Within LAK, NiO [R-3m, #166] is found to have a calculated largest eigenvalue gap in the neighborhood of the Fermi level of 2.746 eV and a calculated energy of the lowest unoccupied state relative to the highest occupied state of 2.746 eV. In the lab, NiO (R-3m) shows a band gap of 3.5 eV (4 K, optical reflectivity).
A neutral vacancy on the Ge sublattice (V_{Ge}) (next to 4 Ge) in CGe7 [P-43m, #215] (Ge-rich environment, 32 atoms per supercell) was studied in DFT-PBE (remark: doubtful: it includes the strain energy of another functional's geometry), where its E_f equals 0.4 eV.
BiK2SbTe4(010) surface [C2/m, #12] (t_film = 11.2 Å) was studied in DFT-PBE, where its ionization energy equals 4.1 eV.
A sheet of NiTiCl6 [R3] (2 layers) was studied in rev-vdW-DF2, where its magnetization M equals 0.2 μB/atom.
Within DFT (LDA), the (001) surface of η-AuSn4 [Ccce] (6.7 Å film) is found to have a density of electronic states g(E) within roughly 0.2 eV on either side of the Fermi level of 0.561 states/eV per atom.
WSSe [P-3m1] was studied in MS2, where its calculated largest eigenvalue gap in the neighborhood of the Fermi level equals 0.833 eV and its calculated energy of the lowest unoccupied state relative to the highest occupied state equals 0.833 eV. In experiments on WSSe (P3m1), the optical gap is 1.89 eV (film, 1 layer, 4 K, reflectance contrast and photoluminescence).
A sheet of Hf2SnS6 [C2/m] (1 layer) was studied in DFT (LDA), where its calculated band gap equals 1.0 eV.
Within DFT-PBEsol, the (11-20) surface of MnVC2 [P-6m2] (8.0 Å film) (remark: doubtful) is found to have a WF of 4.4 eV.
A freestanding sheet of BP was studied in WC, where its calculated band gap equals 0.9 eV.
A neutral S-on-Tl antisite (6-fold site) in Tl3NbS2Se2 [Fmm2] (32-atom cell) was studied in DFT-PBE, where its average outward displacement of the defect's nearest neighbors equals 0.240 Å and its greatest distance moved by any host atom equals 1.114 Å.
Within DFT-PBE, the (110) surface of PdNiZn2 [Pmmm] (8.6 Å film) is found to have a WF of 4.7 eV.
half-Heusler HfPtGe [F-43m] was studied in HSE06@PBE, where its calculated band gap equals 1.4 eV.